Calculated properties

Q: What does r²SCAN+rVV10 shifted to the HSE06 gap give for Ga2AlTe3 (C2/m)?
A: The long-wavelength refractive index is 2.88, the high-frequency dielectric constant is 8.29, the n(589 nm) is 3.28, the birefringence in the long-wavelength limit is 0.117, the optical anisotropy Δn (589 nm) is 0.190 and the direct absorption edge (α = 1 μm⁻¹) is 2.12 eV.

Task: estimate the DFT (r2SCAN) result for tetragonal AuYBa (P4/nmm).
Answer: G-modulus 9.4 GPa, Young's modulus (Y) 25.9 GPa, Poisson ratio 0.38, density ρ 6.92 g/cm3, bulk modulus −V(∂P/∂V) 35.3 GPa and A_U 0.85

Q: What does r²SCAN+rVV10 give for monoclinic Tm2PrK3Te6 (C2/m)?
A: The m_h* along a is 0.38 m0, the hole mass along the b-axis is 0.38 m0 and the hole effective mass perpendicular to the ab plane is 2.3 m0.

Task: estimate the r²SCAN+rVV10 result for tetragonal Bi5AuBa8 (I-4).
Answer: avg. Bader vol. (Ba) 31.4 Å³, avg. Bader vol. (Au) 47.2 Å³ and avg. Bader vol. (Bi) 57.3 Å³

Task: estimate the r²SCAN+U result for monoclinic MnCuTeO6 (Pc) (remark: Some of its fitted couplings may be false, so none of these values can be relied on).
Answer: Weiss constant θ 21 K

Q: What does DFT (r2SCAN) give for monoclinic Ir7Zr3Si4 (C2/m)?
A: The product of resistivity and electron mean free path along the least favourable axis is 28.4 ×10⁻¹⁶ Ω m².

Q: What does DFT (r2SCAN) give for cubic Zn2Ru3La5 (I2_13) (remark: metallic, and in good metals electrons carry most of the heat)?
A: The Pugh's ratio B/G is 3.84, the longitudinal acoustic velocity is 3.55 km s⁻¹, the S-wave velocity V_S is 1.56 km s⁻¹, the average elastic wave velocity v_m is 1.76 km s⁻¹, the Debye temperature T_D is 182 K and the κ_min is 0.45 W/m·K.

Task: estimate the DFT (r2SCAN) result for CaPd6Al4 (P-6m2).
Answer: interband imaginary permittivity ε″ at 0.5 eV 92, interband imaginary permittivity ε″ at 0.75 eV 55, interband imaginary permittivity ε″ at 1 eV 44, interband imaginary permittivity ε″ at 1.25 eV 25, interband imaginary permittivity ε″ at 1.5 eV 21 and interband imaginary permittivity ε″ at 2 eV 14

Q: What does r²SCAN+rVV10 give for Rb2HgZrCl6 (R-3)?
A: The m_e* is 3.10 m0.

Q: What does DFT (r2SCAN) give for HfNb2Si (Cmcm)?
A: The Fermi-level density of states is 0.77 per eV per atom.

Experiment gives Cu2CoSnS4 (I-42m) a Young's modulus of 58.9 GPa (polycrystal, 97% dense, from ultrasonic speeds of sound), a Poisson's ratio of 0.31 (stannite, ceramic, 300 K, ultrasonic) and a density of 4.56 g/cm³ (tetragonal, calculated from lattice parameters, X-ray).
Task: estimate the DFT (r2SCAN) result for stannite-type copper cobalt tin sulfide.
Answer: G-modulus 32.6 GPa, Young's modulus (Y) 85.9 GPa, Poisson ratio 0.32, density ρ 4.63 g/cm3, bulk modulus −V(∂P/∂V) 77.7 GPa and A_U 0.93

Task: estimate the DFT (r2SCAN) result for RbSrScF6 (Imma).
Answer: EFG tensor eigenvalue V_zz for Rb 2.62 ×10²¹ V/m², quadrupole asymmetry parameter for rubidium 0.57, modulus of the rubidium nuclear quadrupole coupling e²Qq/h 8.47 MHz, max. NQR freq. (Rb) 4.46 MHz, EFG tensor eigenvalue V_zz for Sr 8.93 ×10²¹ V/m² and quadrupole asymmetry parameter for strontium 0.92